Formula & Symmetry & System & Theory & Remark & Result & expt. \\
\hline
CdZnO2 & P3m1 & on the lattice of MgZnO2 & DFT-LDA & - & wavenumber of the lowest-lying optical phonon at the Brillouin zone centre (negative if imaginary) -29.10 cm^-1 & - \\
layered lithium cobalt oxide & - & ε_[0001] = +3%, uniaxial & revPBE & - & volume per atom 9 Å³/atom & unstrained LiCoO2 (R-3m): volume 8.06 Å³/atom (diffraction) \\
ScSn$_3$As$_4$ & Pm$\bar{3}$m, #221 & - & MACE-MPA-0 (machine-learned potential) & - & ΔE$_f$ -0.3 eV/atom & - \\
cubic ZnTe & - & +0.8% isotropic strain within the (001) plane & PBE+D3(BJ) & - & volume per atom 28 Å³/atom & unstrained ZnTe (F-43m): volume 28.22 Å³/atom (diffraction) \\
ZrTi$_2$Si$_2$Ge & Cmmm, #65 & at a pressure of 15 GPa & GGA-PBE & - & maximum first-shell Zr–neighbour separation r$_{max}$ 2.924 Å; relative volume change -10.36 % & - \\
cubic perovskite LaAlO$_3$ & - & uniaxially strained by -3% along [110] & GGA-PBE & - & m$_e$* 0.54 m_0 & - \\
Li3PS4 & I-42m & +0.75% biaxial strain in the (110) plane & PBE+D3(BJ) & doubtful & m$_e$* 1.12 m_0 & - \\
wurtzite AlN & P6$_3$mc, #186 & in the unit cell of WN & r²SCAN & - & elastic constant C$_{11}$ 401.1 GPa; elastic constant C$_{12}$ 151.4 GPa; elastic constant C$_{13}$ -178.2 GPa; elastic constant C$_{33}$ -353.7 GPa; elastic constant C$_{44}$ 23.52 GPa & unstrained AlN (P63mc): C11 410 GPa, C13 98.9 GPa (single crystal, ultrasonic pulse-echo); unstrained AlN (hexagonal, P63mc): C44 118 GPa (single crystal, 298 K); unstrained AlN (wurtzite, P63mc): C12 140 GPa (300 K), C33 395 GPa \\
Na$_2$FeO$_3$ & Cmc2$_1$, #36 & +1% isotropic strain within the (001) plane & PW91 & - & net magnetization 0.0 μB/atom & - \\
Ge$_9$Si & I$\bar{4}$m2, #119 & sheared by +2.4% between the [001] and [100] axes & GGA-PBEsol & without LO-TO splitting & ω$_{max}$(Γ) 388 cm^-1 & - \\
Ga$_3$PAs$_2$ & P3m1, #156 & - & DFT-LDA & - & arithmetic mean of the Voigt and Reuss shear moduli 49.10 GPa; VRH Young's modulus 121.9 GPa; elastic constant C$_{11}$ 152.0 GPa; elastic constant C$_{12}$ 45.87 GPa; elastic constant C$_{13}$ 36.95 GPa & - \\
TiHfGe2 & P-6m2 & - & r²SCAN+rVV10 & - & electronic density of states at the Fermi level N(E$_F$) 0.622 states/eV per atom; Fermi velocity averaged over the Fermi surface 4.886 10⁵ m/s & - \\
B2 MnAu & - & (111) plane strained biaxially by +3%, remaining dimensions unchanged & GGA-PBE & - & mean nearest-neighbour (NN) spacing 2.776 Å; minimum first-shell coordination distance d$_{min}$ of Mn 2.776 Å; maximum first-shell Mn–neighbour separation r$_{max}$ 2.850 Å & - \\
rock-salt ZrC & Fm-3m & +4.5% uniaxial strain along [001], other dimensions held & RPBE & - & D(E) averaged from about 0.2 eV below to about 0.2 eV above E$_F$ 0.157 states/eV per atom; Fermi velocity averaged over the Fermi surface 5.526 10⁵ m/s; energy relative to the unstrained structure 31.23 meV per atom; uniaxial stress (tension positive) 15.65 GPa & - \\
MoTiBa$_2$O$_6$ & Fm$\bar{3}$m & - & rSCAN & - & calculated E$_g$ 0.0 eV & - \\
Y$_3$Sc$_4$N$_7$ & R3m, #160 & - & PET-MAD-S 1.6 (machine-learned potential) & - & ΔE$_f$ -2.1 eV/atom & - \\
Ga$_2$PSb & P$\bar{4}$m2, #115 & - & PBE+D4 & - & ΔE$_f$ -0.2 eV/atom & - \\
In$_2$AlGaN$_4$ & Cm, #8 & +1% isotropic strain within the (100) plane & MS2 & - & harmonic mean of the directional hole effective masses 0.270 m_0; energy relative to the unstrained structure 2.435 meV per atom; mean in-plane stress σ$_∥$ (positive = tensile) 3.198 GPa & - \\
Ag$_4$Cu$_3$Al & Pmm2, #25 & - & DFT-LDA & - & calculated E$_g$ 0.0 eV & - \\
LiCuS$_2$ & Pnnm, #58 & (010) plane strained biaxially by -4.5%, remaining dimensions unchanged & GGA-PBEsol & - & mean nearest-neighbour (NN) spacing 2.276 Å; minimum first-shell coordination distance d$_{min}$ of S 2.200 Å; maximum first-shell S–neighbour separation r$_{max}$ 2.200 Å & - \\
NbWMo$_2$S$_8$ & Pmm2, #25 & -1% isotropic strain within the (010) plane & PBE+D3(BJ) & - & D(E) averaged from about 0.4 eV below to about 0.4 eV above E$_F$ 0.232 states/eV per atom; energy relative to the unstrained structure 3.004 meV per atom; mean in-plane stress σ$_∥$ (positive = tensile) -2.764 GPa & - \\
Hf1 O9 Pb3 Sn1 Zr1 & P3m1, no. 156 & - & MACE-MPA-0 (machine-learned potential) & without LO-TO splitting & ω$_{max}$(Γ) 731 cm^-1 & - \\
FeCrB$_7$C & Pm, #6 & - & DFT-LDA & - & D(E) averaged from about 0.2 eV below to about 0.2 eV above E$_F$ 0.382 states/eV per atom & - \\
Sr$_2$SnS$_4$ & Ama2, #40 & -1.2% isotropic strain within the (010) plane & GGA-PBEsol & doubtful & harmonic mean of the directional hole effective masses 0.741 m_0 & - \\
delta′-Ti$_2$N & - & - & AM05 & - & D(E) averaged from about 0.2 eV below to about 0.2 eV above E$_F$ 0.418 states/eV per atom & - \\
gamma-Si$_3$N$_4$ & Fd$\bar{3}$m, #227 & - & PW91 & - & energy difference ΔE with respect to the P63/m phase 102.2 meV per atom & - \\
Co$_2$GaAl$_2$ & P3m1, #156 & - & MACE-MPA-0 (machine-learned potential) & - & compression modulus 131 GPa & - \\
Cd2SeTe & P3m1 & - & revPBE & - & calculated E$_g$ 0.3 eV & - \\
ZnSiN$_2$ & P3m1, #156 & (0001) plane strained biaxially by +2.25%, remaining dimensions unchanged & GGA-PBEsol & - & wavenumber of the lowest-lying optical phonon at the Brillouin zone centre (negative if imaginary) 171.8 cm^-1 & - \\
orthorhombic Ag$_3$Sn & - & +1.5% isotropic strain within the (001) plane & GGA-PBE & - & volume per atom 20 Å³/atom & unstrained Ag3Sn (Pmmn): volume 18.49 Å³/atom (diffraction) \\
monoclinic Cu$_2$SnS$_3$ & - & -1.2% isotropic strain within the (001) plane & r²SCAN & - & lattice parameter a 6.561 Å; b 11.36 Å; c 6.709 Å; theoretical density 4.811 g/cm3; mean nearest-neighbour (NN) spacing 2.302 Å; minimum first-shell coordination distance d$_{min}$ of Cu 2.277 Å & Cu2SnS3 (Cc): a = 6.66, b = 11.54, c = 6.66 Å (powder, XRD, on the paper's own axes); unstrained Cu2SnS3 (monoclinic, Cc): density 4.708 g/cm³ (single crystal, X-ray density) \\
Bi$_2$RuVO$_6$ & P4/mmm, #123 & at a pressure of 12 GPa & PBEsol+U+D3(BJ) & doubtful & D(E) averaged from about 0.2 eV below to about 0.2 eV above E$_F$ 0.412 states/eV per atom; spin polarization near E$_F$ 62.83 %; highest spin moment of any atom 1.206 μ_B & - \\